Crystal; Space group; Case; Method; net spin moment [μ_B/atom]; expt.
Ti3VO8; C222; under biaxial strain of -0.75% in the (100) plane; PBEsol; 0.08; -
TaRhCoZn; F-43m; -; PBEsol; 0.15; -
CuGe2O5; P-1; -; PBEsol; 0.12; -
Ba4ZrTaRu2O12; R-3m; under biaxial strain of +0.5% in the (0001) plane; PBEsol; 0.15; -
Fe5Co6In; Immm; +1.6% biaxial strain in the (001) plane, other dimensions held; HISS; 2.11; -
Ir12Co2Ni; I4/m; under biaxial strain of +0.8% in the (001) plane; PBEsol; 0.22; -
Na3CrI6; P-31c; -; PBE0; 0.30; -
Mn2CoGa; P4/mmm; -; r²SCAN+SOC; 2.02; Mn2CoGa (F-43m): net moment 0.512 μB/atom (at 2 K, by magnetometry, on a single crystal)